compound & space group & system & theory & remark & result & measured \\
\hline
YCo2Mg3 & P6/mmm, no. 191 & - & r2SCAN+rVV10 & - & magnetization M 0.53 Bohr magnetons per atom & - \\
C4H5ClN2O4 & P21/c, no. 14 & at 4.5 gigapascals & rVV10 & - & electron effective mass m* 2.61 m₀ & - \\
bismuth oxyselenide (Bi2O2Se) & I4/mmm, no. 139 & ε_[100] = -1.6%, uniaxial & r2SCAN & - & V/N 18.5 Å3/atom & unstrained Bi2O2Se (I4/mmm): volume 18.49 Å³/atom (diffraction) \\
2H-LiTaSe2 & P63/mmc & - & PBEsol & without LO-TO splitting & highest Γ-point phonon frequency 401 cm⁻¹ & - \\
Ga2SbP2As & Pmm2, no. 25 & - & r2SCAN & - & crystal density 4.542 g cm⁻³; mean nearest-neighbour distance 2.444 angstrom; lattice parameter along the a axis 3.952 angstrom; lattice parameter b 3.984 angstrom; unit-cell edge length c 18.49 angstrom; average distance from the Sb site to its 4 nearest neighbors 2.749 angstrom & - \\
chalcopyrite copper gallium sulfide & - & (110) plane strained biaxially by -1.2% & PET-OMAD-S (machine-learned potential) & - & energy relative to the unstrained structure 2.476 meV atom⁻¹; mean in-plane stress σ∥ (positive = tensile) -1.830 GPa & - \\
SrSc2HfO6 & P4/mmm & - & MACE-MPA-0 (machine-learned potential) & - & V/N 12.9 Å3/atom & - \\
ZrPdSi & Pnma & +1.5% biaxial strain in the (001) plane & HSE06 & - & V/N 16.6 Å3/atom & - \\
TaW2C2 & R-3m, no. 166 & - & MACE-MPA-0 (machine-learned potential) & - & E_f -0.28 eV atom⁻¹ & - \\
TiCoPtZn & F-43m, no. 216 & at the lattice parameters of TiCoNiZn & r2SCAN+SOC & - & mean density of states in a window of roughly ±0.2 eV centred on EF 0.301 states/eV per atom; largest local spin magnetic moment μ_spin 1.222 Bohr magnetons; largest absolute orbital contribution to an atom's magnetic moment 0.019 Bohr magnetons & - \\
wurtzite aluminum arsenide & - & ε_[0001] = -2%, uniaxial & PBEsol & - & total (electronic + ionic) dielectric constant 11.5 & unstrained AlAs (zincblende, F-43m): static permittivity 10.06 \\
Al3Sc2In2N7 & I4/mmm & - & HSE06 & - & computed E_gap 1.70 eV & - \\
Zr3Ir4Ge4 & Immm, no. 71 & - & r2SCAN & - & crystal density 12.02 g cm⁻³; mean nearest-neighbour distance 2.560 angstrom; lattice parameter along the a axis 3.961 angstrom; lattice parameter b 7.008 angstrom; unit-cell edge length c 13.27 angstrom; average distance from the Ir site to its 10 nearest neighbors 2.756 angstrom & - \\
orthorhombic perovskite MgTiO3 & Pnma & - & MACE-MPA-0+D3(BJ) (machine-learned potential) & - & bulk modulus B 194 GPa & MgTiO3 (R-3): bulk modulus 161 GPa (single crystal, high-pressure single-crystal X-ray diffraction) \\
C6H3I2NO3 & P-1, no. 2 & - & HSE06+D3 & - & lattice parameter along the a axis 8.113 angstrom; lattice parameter b 8.239 angstrom; unit-cell edge length c 8.351 angstrom; crystal density 2.861 g cm⁻³; mean nearest-neighbour distance 1.305 angstrom & a = 7.975, b = 8.095, c = 8.139 Å (single crystal, 120 K, single-crystal X-ray diffraction, on the paper's own axes) \\
C28H22O2S4 & P21/c, no. 14 & at 4 gigapascals & rVV10 & - & V/N 9.0 Å3/atom & C28H22O2S4 (P21/c) at ambient pressure: volume 10.96 Å³/atom (173 K, diffraction) \\
Ni4HfSi3 & Cmm2, no. 35 & - & PBEsol & - & mean density of states in a window of roughly ±0.2 eV centred on EF 0.387 states/eV per atom; polycrystalline shear modulus in the Voigt-Reuss-Hill approximation 36.27 GPa; isotropic Young's modulus in the Voigt–Reuss–Hill (VRH) scheme 100.3 GPa; Poisson's ratio (Hill) 0.382; polycrystalline longitudinal elastic wave velocity vl 4.846 km/s; aggregate shear-wave velocity VS 2.115 km/s & - \\
Zn2LaAuTe4 & P2/m, no. 10 & at 1 gigapascals & PBEsol & doubtful: the cell's symmetry or starting geometry may have kept it from a lower structure & mean density of states in a window of roughly ±0.2 eV centred on EF 0.295 states/eV per atom & - \\
GaAlSe2 & I4/mcm, no. 140 & - & vdW-DF-C09 & doubtful: the gap is so narrow that the bands may be inverted & hole conductivity effective mass (directional harmonic mean) 0.405 m₀ & - \\
Hg2GeTe4 & I-4, no. 82 & (100) plane strained biaxially by -2% & GAM & - & energy relative to the unstrained structure 3.003 meV atom⁻¹; mean in-plane stress σ∥ (positive = tensile) -0.616 GPa & - \\
SnGe3Se4 & I4/mmm & - & r2SCAN & - & computed E_gap 0.00 eV & - \\
VNiSi & Pnma, no. 62 & ε_[001] = -2.4%, uniaxial & PBEsol & - & mean density of states in a window of roughly ±0.4 eV centred on EF 0.805 states/eV per atom; energy relative to the unstrained structure 5.214 meV atom⁻¹; tension-positive uniaxial stress -6.146 GPa & - \\
MnCo3Pd & Imm2, no. 44 & (010) plane strained biaxially by -3.6% & v2-sregTM & - & mean density of states in a window of roughly ±0.2 eV centred on EF 1.220 states/eV per atom; near-EF spin polarization -21.37 %; largest local spin magnetic moment μ_spin 1.700 Bohr magnetons & - \\
Hg2MgSTe2 & I-4m2, no. 119 & - & PBEsol & - & bulk modulus B 44 GPa & - \\
MnPtNi4 & Cmmm & - & PBEsol & - & magnetization M 1.01 Bohr magnetons per atom & - \\
C20H18 & C2, no. 5 & at 1.5 gigapascals & r2SCAN+D3(BJ) & - & V/N 7.9 Å3/atom & C20H18 (C2) at ambient pressure: volume 9.16 Å³/atom (130 K, diffraction) \\
Na3CrH6 & C2/m, no. 12 & - & HSE06 & - & lattice parameter along the a axis 9.334 angstrom; lattice parameter b 5.415 angstrom; unit-cell edge length c 5.426 angstrom; crystal density 1.866 g cm⁻³; mean nearest-neighbour distance 1.887 angstrom; β angle of the conventional unit cell 124.5 degrees & - \\
Na2CuSbS4 & Amm2 & +3% biaxial strain in the (001) plane & r2SCAN & - & V/N 25.4 Å3/atom & - \\
RuRh4Ni5 & P3m1, no. 156 & (0001) plane strained biaxially by +1.5% & PBEsol & - & computed E_gap 0.00 eV & - \\
WMoS3Se & - & sheet, +1% uniaxial strain in its plane, at right angles to a shortest lattice vector & mTASK & doubtful & hole conductivity effective mass (directional harmonic mean) 0.432 m₀ & - \\
ZrMoNi2Ge4 & P4mm, no. 99 & - & SevenNet-l3i5 (machine-learned potential) & doubtful: it relaxed to a cell whose proportions differ from the given one's by over 8% & bulk modulus B 138 GPa & - \\
Ga2Al2B3As7 & R3m, no. 160 & - & HSE06 & - & computed Eg (direct) 0.949 eV & - \\